{"formula": "zirconium germanate", "sg": "Cmmm, orthorhombic", "xc": "DFT-LDA", "volume [Å³/atom]": 10.8, "measured": "ZrGeO4 (I41/a): volume 10.41 Å³/atom (diffraction)"}
{"formula": "tetragonal PTO", "case": "under biaxial strain of +1% in the (110) plane", "xc": "PET-MAD-S 1.6 (machine-learned potential)", "energy relative to the unstrained cell [meV/atom]": 1.440, "mean in-plane stress, positive in tension [GPa]": 1.731}
{"formula": "BiF3", "sg": "Fm-3m", "case": "started as Fm-3m", "xc": "DFT-LDA", "volume [Å³/atom]": 11.3, "measured": "volume 12.10 Å³/atom (295 K, diffraction)"}
{"formula": "Ba2InAsO6", "sg": "P4/mmm, tetragonal", "xc": "GGA-PBEsol", "remark": "without LO-TO splitting", "top optical phonon [cm-1]": 718}
{"formula": "ordered Ge0.125Si0.875", "sg": "P-43m, cubic", "xc": "GLLB-SC", "calculated smallest direct gap [eV]": 0.754}
{"formula": "δ-molybdenum mononitride", "sg": "P6_3mc, hexagonal", "case": "ε_[0001] = -2%, uniaxial", "xc": "GGA-PBE", "volume [Å³/atom]": 10.1, "measured": "unstrained MoN (P63mc): volume 10.01 Å³/atom (diffraction)"}
{"formula": "TiNbO4", "sg": "Cmmm", "xc": "r²SCAN", "volume [Å³/atom]": 11.1}
{"formula": "MnFe3", "sg": "Pmm2, orthorhombic", "case": "+1.6% equibiaxial strain in (010), other strain components zero", "xc": "GGA-PBEsol", "mean distance to the nearest neighbour [Å]": 2.398, "shortest distance from Mn to its first shell of neighbours [Å]": 2.398, "longest distance from Mn to its first shell of neighbours [Å]": 2.498}
{"formula": "In2GaP3", "sg": "I-4m2, tetragonal", "xc": "GGA-PBEsol", "elastic Debye temperature [K]": 328.0}
{"formula": "ilmenite-type zinc metagermanate", "sg": "R-3, rhombohedral", "case": "under biaxial strain of +0.5% in the (10-10) plane", "xc": "rigid-ion Morse (force field)", "energy relative to the unstrained cell [meV/atom]": 0.531, "mean in-plane stress, positive in tension [GPa]": 1.758}
{"formula": "ordered Ta1.5Nb1.5Ge", "sg": "R32, rhombohedral", "xc": "GGA-PBEsol", "volume [Å³/atom]": 16.7}
{"formula": "TiGe2O6", "sg": "C2, monoclinic", "xc": "MACE-MPA-0 (machine-learned potential)", "remark": "without LO-TO splitting", "top optical phonon [cm-1]": 862}